DFT results

HSE06@PBE gives In6TeSSe4 (Cm) (-3.6% biaxial strain in the (001) plane) a calculated E<sub>gap</sub> of 1.6 eV.
RPBE predicts that monoclinic AuInSn<sub>3</sub> (Cc) has a calculated E<sub>gap</sub> of 0.0 eV.
GW (G0W0 from PBE) predicts that trigonal ScInAl<sub>2</sub>O<sub>6</sub> (P-3m1) has a calculated E<sub>gap</sub> of 4.5 eV.
DFT-PBE predicts that La4Y2O9 (C2/m) has a calculated E<sub>gap</sub> of 3.8 eV.
DFT (LDA) gives hexagonal CoFe (P-6m2) (+2% uniaxial strain along [0001]) (remark: doubtful) a calculated E<sub>gap</sub> of 0.0 eV. Experimentally, unstrained CoFe (phase not stated) has a band gap of 0 eV (metallic, no gap).
GW (G0W0 from PBE) gives tetragonal SnMgO<sub>2</sub> (P4mm) a calculated E<sub>gap</sub> of 2.7 eV.
HSE06@PBE predicts that tetragonal YOI (P4/nmm) has a calculated E<sub>gap</sub> of 4.4 eV.
DFT-PBE predicts that monoclinic Pb<sub>3</sub>ZrTi<sub>2</sub>O<sub>9</sub> (Pm) (+0.8% uniaxial strain along [001]) has a calculated E<sub>gap</sub> of 1.9 eV.
DFT-PBEsol gives Cu3SbSe4 (I-42m) (+2% biaxial strain in the (001) plane) a calculated E<sub>gap</sub> of 0.0 eV. In the lab, unstrained Cu3SbSe4 (I-42m) shows a band gap of 0.32 eV.
DFT (LDA) predicts that rhombohedral Al<sub>2</sub>NP (R3m) (on the lattice of Ga2NP) has a calculated E<sub>gap</sub> of 0.0 eV.
DFT (LDA) predicts that TiSn2S5Se (P3m1) (+2.25% uniaxial strain along [0001], other dimensions held) has a calculated E<sub>gap</sub> of 0.0 eV.
DFT-PBEsol predicts that Sn3Si7 (Imm2) (on the lattice of Ge3Si7) has a calculated E<sub>gap</sub> of 0.0 eV.
DFT-HSE06 predicts that trigonal CsK<sub>2</sub>ScV<sub>2</sub>O<sub>8</sub> (P-3m1) (-3% uniaxial strain along [11-20]) has a calculated E<sub>gap</sub> of 4.6 eV.
HSEsol predicts that trigonal Ga<sub>4</sub>Se<sub>3</sub>S (P3m1) (+1% biaxial strain in the (0001) plane) has a calculated E<sub>gap</sub> of 1.4 eV.
DFT-PBE gives tetragonal Pb<sub>2</sub>ZrHfO<sub>6</sub> (P4/mmm) a calculated E<sub>gap</sub> of 2.4 eV.
HSE06@PBE predicts that monoclinic Ga<sub>7</sub>BP<sub>8</sub> (Pm) has a calculated E<sub>gap</sub> of 1.8 eV.
DFT-r2SCAN predicts that tetragonal NdOBr (P4/nmm) (remark: not the ground state) has a calculated E<sub>gap</sub> of 0.0 eV.
r2SCAN+D4 gives Sb2TeSe (P3m1) (remark: doubtful: the gap is so narrow that the bands may be crossed or inverted) a calculated E<sub>gap</sub> of 0.1 eV.
GW (G0W0 from PBEsol) gives trigonal Al<sub>4</sub>Te<sub>2</sub>SeS (P3m1) a calculated E<sub>gap</sub> of 1.6 eV.
PBE0@PBE gives trigonal Al<sub>3</sub>As<sub>2</sub>Sb (P3m1) (-1% biaxial strain in the (0001) plane) a calculated E<sub>gap</sub> of 1.8 eV.
r2SCAN+rVV10 gives Nb2W2Mo3 (R3m) (at 10 GPa) a calculated E<sub>gap</sub> of 0.0 eV.
HSE06@PBE gives lithium formate monohydrate (LiCH<sub>3</sub>O<sub>3</sub>) (-0.5% biaxial strain in the (001) plane) a calculated E<sub>gap</sub> of 7.2 eV.
DFT-PBE predicts that tetragonal Cs<sub>2</sub>IBr (P4/mmm) has a calculated E<sub>gap</sub> of 3.7 eV.
DFT-PBEsol predicts that tetragonal SrCaMn<sub>2</sub>Bi<sub>4</sub> (P4mm) (-1.2% uniaxial strain along [100]) (remark: not the ground state) has a calculated E<sub>gap</sub> of 0.0 eV.
HSE06@PBE gives monoclinic Ga<sub>3</sub>AlO<sub>6</sub> (Cm) (at 5 GPa) a calculated E<sub>gap</sub> of 4.4 eV. In experiments on Al0.5Ga1.5O3 (alloy, monoclinic beta, C2/m), the band gap is 5.15 eV (film, XPS energy loss onset).
DFT-PBEsol predicts that cubic K<sub>2</sub>TaNbO<sub>6</sub> (Fm-3m) has a calculated E<sub>gap</sub> of 1.7 eV. In experiments on KTa0.5Nb0.5O3 (alloy), the band gap is 3.6 eV.
DFT-r2SCAN gives InGa2P3 (P63mc) a calculated E<sub>gap</sub> of 1.3 eV.
HSE06@PBE predicts that monoclinic SiCO<sub>4</sub> (P2) (-3.6% biaxial strain in the (010) plane, other dimensions held) has a calculated E<sub>gap</sub> of 9.1 eV.
DFT-PBEsol predicts that PdTe2 (P-3m1) (+2% uniaxial strain along [1-100], other dimensions held) has a calculated E<sub>gap</sub> of 0.0 eV. Experiment gives unstrained PdTe2 (C6, P-3m1) a band gap of 0 eV (a metal, no gap).
HSE06@PBE gives a sheet of W2Se3S a calculated E<sub>gap</sub> of 2.2 eV.
DFT-r2SCAN predicts that TaNbO4 (I41md) has a calculated E<sub>gap</sub> of 0.0 eV.
DFT-PBEsol predicts that tetragonal SnO<sub>2</sub> (P4<sub>2</sub>/nmc) (at 2 GPa) has a calculated E<sub>gap</sub> of 0.8 eV. As measured, SnO2 (rutile, P42/mnm) at ambient pressure has a band gap of 3.5 eV.